DFT results

At the PBEsol level, cubic perovskite rubidium calcium fluoride (remark: without LO-TO splitting) shows a highest-frequency Γ mode without LO–TO splitting of 400 cm⁻¹.
According to r2SCAN, HgZnS2 (P3m1, No. 156) (remark: without LO-TO splitting) has a highest-frequency Γ mode without LO–TO splitting of 330 cm⁻¹.
At the PBEsol level, NbMo (Cmmm, No. 65) (remark: without LO-TO splitting) shows a highest-frequency Γ mode without LO–TO splitting of 253 cm⁻¹.
According to vdW-DF, wurtzite magnesium oxide (-3% isotropic strain within the (11-20) plane) (remark: without LO-TO splitting) has a highest-frequency Γ mode without LO–TO splitting of 526 cm⁻¹. When unstrained MgO (rocksalt, Fm-3m) is measured, the highest zone-centre phonon is 401 cm⁻¹ (powder, IR absorption).